## Ba2ZnSb2 in Ibam
r2SCAN's bands fitted to HSE06's (with spin-orbit coupling) results
HSE06+SOC band gap of the bands used: 0.58 eV

## tetragonal yttrium oxyfluoride
HSE06 results
calculated min. direct gap: 6.89 eV
experimental value: YOF (R-3m): band gap 7.2 eV (powder)

## Th3Ga4 in Immm
r2SCAN results
volumetric mass density: 9.48 g/cm³
energy relative to the most stable decomposition products: -2 meV atom⁻¹
E_coh: 4.83 eV per atom
density of states at the Fermi level: 0.44 per eV per atom

## LiLa3Se4 in Pm-3m
r2SCAN+rVV10 results
CIELAB a* − b*: -9.3

## Sr3Ga3Ge2TaO14 in P321
HSE06 results
high-frequency dielectric constant: 3.21
frequency of the lowest Γ-point optical mode: 51 cm⁻¹
frequency of the highest optical mode at the Γ point (LO–TO splitting included): 844 cm⁻¹

## YPd5As in P4/mmm, (1 1 3) surface
r2SCAN results
WF: 4.48 eV

## CuGa2AsSe2 in I-4m2
HSE06 results
calculated min. direct gap: 0.94 eV

## Mn2VO5 in C2/c, gap: G0W0, wavelength: 248, period: 100, width: 30, height: 150
Meep, on r2SCAN+U with the gap of VASP's G0W0@r2SCAN results
polarization extinction ratio (PER) of the wire grid at 248 nm: 25.1 dB
transmittance of the wire-grid polariser at a wavelength of 248 nm: 47 %

## RbLaSe4 in P4/nbm
r2SCAN results
highest principal lattice thermal conductivity (LTC) at room temperature from an r2SCAN phonon BTE calculation: 1.67 W/m-K

## Sc2Se2S in C2/m
HSE06 results
net magnetization: 0.00 μ_B/atom

## Co3In2O8 in C2/m
r2SCAN results
modulus of elasticity in shear: 76 GPa
Young's modulus E: 203 GPa

## Cu2SnSe2S in Cc
r2SCAN results
modulus of elasticity in shear: 26 GPa
Young's modulus E: 70 GPa

## SrBi2Te4 in R-3m, temperature: 600, bands: hse06
Boltzmann transport with scattering in proportion to the density of states (r2SCAN's bands fitted to HSE06's, with spin-orbit coupling) results
undoped Seebeck coefficient at 600 K (scattering rate proportional to the DOS): -280 uV/K

## La3InTe6 in P-1
r2SCAN+rVV10 results
static dielectric constant: 18.4

## RuGa2 in Fddd, temperature: 110
r2SCAN results
highest principal lattice thermal conductivity (LTC) at 110 K from an r2SCAN phonon BTE calculation: 30.38 W/m-K
lattice contribution to the thermal conductivity at 110 K (directional average, single isotope per element, r2SCAN + BTE): 24.22 W/m-K
fractional four-phonon contribution to the inverse lifetime of heat-carrying phonons at 110 K from Boltzmann transport theory at the r2SCAN level: 2.1 %
phonon MFP at 50% of cumulative κL at 110 K from the Boltzmann transport equation with r2SCAN: 136.8 nm
r2SCAN phonon thermal conductivity in the a direction at 110 K from Boltzmann transport theory: 18.89 W/m-K
phonon thermal conductivity along b at 110 K from r²SCAN Boltzmann transport calculations: 18.77 W/m-K

## Si2BP in I-42d
HSE06 results
calculated min. direct gap: 0.95 eV

## alpha-MnMoO4 in C2/m
r2SCAN+U+rVV10 results
frequency of the lowest-lying optical mode: -23 cm⁻¹

## Ba3Sn2 in P4/mbm, (2 0 1) surface
r2SCAN+rVV10 results
specific surface energy: 0.57 J m⁻²

## La2InTe in Fm-3m, (3 2 1) surface
r2SCAN results
WF: 3.07 eV

## YInS3 in P212121
r2SCAN results
volumetric mass density: 4.50 g/cm³
energy relative to the most stable decomposition products: 51 meV atom⁻¹
E_coh: 4.61 eV per atom

## DyFe4Si2 in Pnnm, non-spin-polarized
r2SCAN results
mean atomic volume: 12.9 Å³/atom

## MgCdGe2P4 in I-4
AMSET without the carriers' screening of phonons (r2SCAN's bands fitted to HSE06's, with spin-orbit coupling) results
AMSET electron drift mobility at T = 900 K: 51 cm2/V·s
AMSET thermopower at n = 10¹⁹ cm⁻³ and T = 900 K: -476 uV/K
electron mobility μe at 900 K along the second-highest-mobility axis (AMSET): 50 cm2/V·s
polar optical phonon scattering rate of electrons in the pure crystal at 900 K: 66.0 per ps
fraction of electron scattering due to polar phonons in the pure crystal at 900 K: 88 %
electrical conductivity at an electron concentration of 10¹⁹ cm⁻³ and 900 K (AMSET): 62 S/cm

## MnNi6Ge in Fm-3m, (1 1 0) surface
r2SCAN results
WF: 4.36 eV

## La3Nb8O24 in C2/m, (100) surface
r2SCAN results
specific surface energy: 1.04 J m⁻²